Simulation summary

With GGA-PBE, we obtain for GeO$_{2}$ (space group I-43m, #217) a volume of 20.7 Å³ per atom. In the lab, GeO2 (P42/mnm) shows a volume of 9.20 Å³/atom (diffraction).
Calculations on Cs$_{2}$TlBiF$_{6}$ (space group Fm-3m, #225) with GGA-PBE yield an energy of formation of -2.44 eV per atom.
Calculations on Li$_{2}$Mo$_{4}$O$_{13}$ (space group C2, #5) with GGA-PBE yield a net moment of 0.00 μB per atom.
With GGA-PBE, we obtain for BaSiF$_{6}$ (space group R-3m, #166) a volume of 13.7 Å³ per atom. In the lab, it shows a volume of 13.08 Å³/atom (diffraction).
Calculations on GePN$_{3}$ (space group Cc, #9) with r2SCAN+rVV10 yield a net moment of 0.00 μB per atom.
With GGA-PBE, we obtain for Sc$_{2}$Ni$_{3}$B$_{6}$ (space group Cmmm, #65) a volume of 9.7 Å³ per atom.
Calculations on elpasolite Rb$_{2}$KFeF$_{6}$ with GGA-PBE yield a volume of 18.5 Å³ per atom. As measured, it has a volume of 17.44 Å³/atom (293 K, diffraction).
Calculations on LiLaC$_{4}$ (space group P4/mmm, #123) with r²SCAN yield an energy of formation of 0.27 eV per atom.